{"compound": "AuInTe2", "space_group": "I-42d", "method": "r2SCAN+rVV10", "V/N [Å³/atom]": 32.8}
{"compound": "rhombohedral MgSiO3", "space_group": "R32, rhombohedral", "method": "r²SCAN", "V/N [Å³/atom]": 8.6, "measured": "MgSiO3 (Pbca): volume = 10.42 Å³/atom (diffraction)"}
{"compound": "orthorhombic LaCoHf2N4", "space_group": "Cmcm, orthorhombic", "method": "r²SCAN", "V/N [Å³/atom]": 12.6}
{"compound": "tetragonal W2ReBe4B4", "space_group": "I4/mmm, tetragonal", "method": "r²SCAN", "V/N [Å³/atom]": 8.8}
{"compound": "CaCeEuYBi2Au2O12", "space_group": "P1", "method": "r²SCAN", "V/N [Å³/atom]": 14.4}
{"compound": "SrCdGa4O8", "space_group": "Imm2", "method": "r²SCAN", "V/N [Å³/atom]": 13.3}
{"compound": "trigonal CdZnSn2Sb4", "space_group": "P3m1, trigonal", "method": "r2SCAN+rVV10", "V/N [Å³/atom]": 27.1}
{"compound": "AuIn2GaO5", "space_group": "P-3m1", "method": "r²SCAN", "V/N [Å³/atom]": 12.9}
{"compound": "rhombohedral NiSi9", "space_group": "R-3m, rhombohedral", "method": "r²SCAN", "V/N [Å³/atom]": 18.4}
{"compound": "trigonal Ca2MgZnAs2Cl2", "space_group": "P3m1, trigonal", "method": "r²SCAN", "V/N [Å³/atom]": 24.9}
{"compound": "MnNi3Al2", "space_group": "P4/mmm", "method": "r²SCAN", "V/N [Å³/atom]": 11.9}
{"compound": "monoclinic CaGa5Si3", "space_group": "Pm, monoclinic", "method": "r²SCAN", "V/N [Å³/atom]": 20.1}
{"compound": "orthorhombic Mo2Mn2ZnAl2B2", "space_group": "Cmmm, orthorhombic", "method": "r²SCAN", "V/N [Å³/atom]": 12.3}
{"compound": "Mg3ZrO5", "space_group": "C2/m", "method": "r²SCAN", "V/N [Å³/atom]": 9.9}
{"compound": "orthorhombic Zn2AuSbO6", "space_group": "Ibca, orthorhombic", "method": "r2SCAN+rVV10", "V/N [Å³/atom]": 11.7}
{"compound": "monoclinic MgMo3O6", "space_group": "C2, monoclinic", "method": "r2SCAN+U", "V/N [Å³/atom]": 11.4}
{"compound": "Pt4CuSb3", "space_group": "P6/mmm", "method": "r2SCAN+rVV10", "V/N [Å³/atom]": 20.2}
{"compound": "tetragonal ZrO2", "system": "spin polarization neglected", "method": "r2SCAN+rVV10", "V/N [Å³/atom]": 11.2, "measured": "ZrO2 (P42/nmc): volume = 11.16 Å³/atom (diffraction)"}
{"compound": "monoclinic CuFeRu2O6", "space_group": "C2/m, monoclinic", "method": "r2SCAN+U", "V/N [Å³/atom]": 11.2}
{"compound": "orthorhombic Cu7O3(AsO4)F5", "space_group": "Fdd2, orthorhombic", "method": "r²SCAN", "V/N [Å³/atom]": 10.9}
{"compound": "orthorhombic Cs2KOsO6", "space_group": "Pmn21, orthorhombic", "method": "r²SCAN", "V/N [Å³/atom]": 18.7}
{"compound": "orthorhombic PtGeO3", "space_group": "Pnma, orthorhombic", "method": "r²SCAN", "V/N [Å³/atom]": 11.7}
{"compound": "tetragonal CuScGaPN4", "space_group": "I-4, tetragonal", "method": "r²SCAN", "V/N [Å³/atom]": 11.2}
{"compound": "rhombohedral K9Sr2Si3O12(NO3)", "space_group": "R3, rhombohedral", "method": "r²SCAN", "V/N [Å³/atom]": 17.3}